[DFT-LDA] TaZrC2 (P-6m2): formation energy from the elements = -0.2 eV atom⁻¹
[r²SCAN] Rb3W (Fm-3m) (remark: doubtful: it includes the strain energy of another functional's geometry): formation energy from the elements = 2.1 eV atom⁻¹
[GGA-PBEsol] Na2BeO2 (I4/mmm): formation energy from the elements = -1.8 eV atom⁻¹
[SCAN] MgZnSe2 (P3m1) (remark: doubtful: it includes the strain energy of another functional's geometry): formation energy from the elements = -1.1 eV atom⁻¹
[GGA-PBE] MoGeSi (I4mm): formation energy from the elements = -0.3 eV atom⁻¹
[PET-OMAD-S (machine-learned potential)] HfWMoC3 (P3m1): formation energy from the elements = -0.3 eV atom⁻¹
[GGA-PBE] TiMoC (P3m1): formation energy from the elements = -0.5 eV atom⁻¹
[PET-OMat-S (machine-learned potential)] ScGa2AlN4 (P-4m2): formation energy from the elements = -1.0 eV atom⁻¹
[PET-OMat-S (machine-learned potential)] B2 IrAl (Pm-3m): formation energy from the elements = -1.0 eV atom⁻¹; vs observed: formation enthalpy -185.5 kJ/mol (powder, direct synthesis calorimetry)
[optB88-vdW] TiLi2Al (Fm-3m): formation energy from the elements = 0.0 eV atom⁻¹
[GGA-PBEsol] half-Heusler TiNiSi: formation energy from the elements = -0.8 eV atom⁻¹
[RPBE] Hf2Au (I4/mmm): formation energy from the elements = -0.4 eV atom⁻¹
[r²SCAN] ScAlNAs (P3m1): formation energy from the elements = -1.2 eV atom⁻¹
[GGA-PBEsol] LiI (P63/mmc): formation energy from the elements = -1.4 eV atom⁻¹; vs observed: LiI (NaCl type, Fm-3m): formation enthalpy -271.1 kJ/mol (298 K)
[PET-OMAD-S (machine-learned potential)] WTaAl2 (P4/mmm): formation energy from the elements = -0.1 eV atom⁻¹
[vdW-DF-cx] CuGaSe2 (R-3m): formation energy from the elements = -0.2 eV atom⁻¹; vs observed: CuGaSe2 (I-42d): formation enthalpy -316.6 kJ/mol